First-principles data

Crystal & Space group & Functional & Remark & Spin contribution to the Mn magnetic moment [μ_B] & measured \\
\hline
MnSn$_2$ & I4/mcm & rev-vdW-DF2 & - & 2.57 & ordered moment = 2.33 μB (tetragonal, for Mn, 4.2 K) \\
MnPSe3 & R-3 & HSE06+D3 & D3 may have made this false & 4.46 & ordered moment = 4.74 μB (for Mn, 4.2 K, neutron powder diffraction) \\